Calculated properties

According to r2SCAN, the (100) surface of Ca4P2O [I4/mmm] (11.3 Å film) has an ionisation energy of 3.0 eV. At the HSE06 level, the monoclinic InGaO3 (100) surface [C2/m, monoclinic] (12.7 Å film) shows an ionisation energy of 7.8 eV. According to HSE06, a nanosheet of antimony(III) selenide [Pnma, orthorhombic] (2 layers) has an ionisation energy of 5.3 eV. Experimentally, Sb2Se3 (orthorhombic, Pbnm setting, Pnma) has an ionisation energy of 5.13 eV ((100) face, XPS valence band edge and secondary electron cut-off). According to PBE0@PBE, a nanosheet of Sn3S4Se2 [C2/m, monoclinic] (2 layers) has an ionisation energy of 7.0 eV. At the HSE06@PBE level, the TlBS3 (010) surface [P2_1/c, monoclinic] (5.9 Å film) shows an ionisation energy of 5.3 eV. According to PBE, the Hg2P3Cl (001) surface [C2/c, monoclinic] (7.5 Å film) has an ionisation energy of 5.3 eV. At the r2SCAN level, a Cd dopant on a Ga site (Cd_Ga) in a sheet of InGa2Al3Te6 (1 in 6) (remark: doubtful) shows an ionisation energy of 5.1 eV. According to PBEsol, a neutral S vacancy defect (v_S) in a sheet of stannic sulfide (36-atom cell) has an ionisation energy of 5.9 eV.